DFT results

Task: estimate the HSE06 result for the (100) surface of Ta2PtPd4 (C2/m) (13.3 Å film) (remark: doubtful: it includes the strain energy of another functional's geometry).
Answer: surface energy 2.21 J/m²

Task: estimate the optB88-vdW result for the point defect Al_Ni^{×} in NiCu2Al4 (I4/mmm) (28-atom supercell).
Answer: density of states within about 0.4 eV of the Fermi level 0.268 states/eV per atom

Q: What does r²SCAN+rVV10 give for the point defect Sc_Ga^{×} in ScCoNiGa (F-43m) (32-atom supercell, referenced to the pure elements)?
A: The formation energy is 1.11 eV.

Task: estimate the HSE12s result for the point defect As_Ta (site 2 of 2) in triclinic BiTaO4 (with 12.5% arsenic).
Answer: calculated widest gap near the Fermi level 4.467 eV and calculated gap between filled and empty levels 4.467 eV
Measurements on undoped BiTaO4 (P-1) find a band gap of 2.77 eV (powder, UV-visible diffuse reflectance).

Q: What does r²SCAN give for the (110) facet of HfZr2NbN4 (P4/mmm) (d_slab = 9.0 Å)?
A: The mean distance to the nearest neighbour is 2.183 Å, the distance between the film's outermost nuclei is 7.306 Å and the shortest distance between two atoms is 2.089 Å.

Q: What does PBEsol+DMFT give for the (001) facet of Fe2P (Pnma) (d_slab = 12.9 Å)?
A: The largest lasting moment of a d shell in the paramagnet is 1.957 μB and the largest instantaneous moment of a d shell is 2.371 μB.

Task: estimate the BLYP result for the (010) facet of Ni7In3 (C2/m) (d_slab = 5.7 Å).
Answer: density of states within about 0.2 eV of the Fermi level 1.117 states/eV per atom

Q: What does LDA give for the (010) surface of Co3Si (Cmcm) (3.7 Å film) (remark: doubtful: it includes the strain energy of another functional's geometry)?
A: The surface energy is 3.56 J/m².

Q: What does PBEsol+SOC give for Rh substituting for Si in SiC2N4 (Pn-3m) (1 in 8)?
A: The net spin moment of the cell is 1.015 μB, the largest spin moment on one atom is 0.606 μB and the largest orbital moment on one atom, in size is 0.200 μB.

Q: What does r²SCAN give for SrIrIn2 (Cmcm)?
A: The lattice constant a is 4.365 Å, the lattice constant b is 11.02 Å and the lattice constant c is 8.056 Å.
Measurements on it find a = 4.348, b = 11.026, c = 7.986 Å (powder, X-ray diffraction, on the paper's own axes).

Q: What does LDA give for the point defect Mn_Ta (site 1 of 2) in TiTaC2 (R-3m) (with 25% manganese)?
A: The density of states within about 0.4 eV of the Fermi level is 0.299 states/eV per atom, the spin polarisation near the Fermi level is -9.29 %, the net spin moment of the cell is 1.937 μB and the largest spin moment on one atom is 1.877 μB.

Task: estimate the r²SCAN+D3(BJ)-ATM result for the point defect Vac_As^{×} (site 1 of 3) in In6GaP4As3 (Cm) (28-atom supercell, referenced to the pure elements) (remark: doubtful: it includes the strain energy of another functional's geometry).
Answer: formation energy 3.11 eV

Q: What does HSE06 give for the (11-20) surface of MgSn4Te5 (R-3m) (8.8 Å film)?
A: The electron affinity is 3.71 eV.

Task: estimate the HSE06 result for the point defect Si_S in stannite Cu2CdSnS4 (I-42m) (1 in every 16 substituted).
Answer: substitution energy 3.45 eV

Task: estimate the r²SCAN result for the point defect Pb_Ga in BaGaTaO5 (C2/c) (1 in every 4 substituted).
Answer: net spin moment of the cell 1 μB and largest spin moment on one atom 0.174 μB

Q: What does r²SCAN give for the point defect Vac_Hf^{×} (site 1 of 3) in Hf5Ga6 (Cmmm) (44-atom supercell)?
A: The density of states within about 0.4 eV of the Fermi level is 0.471 states/eV per atom.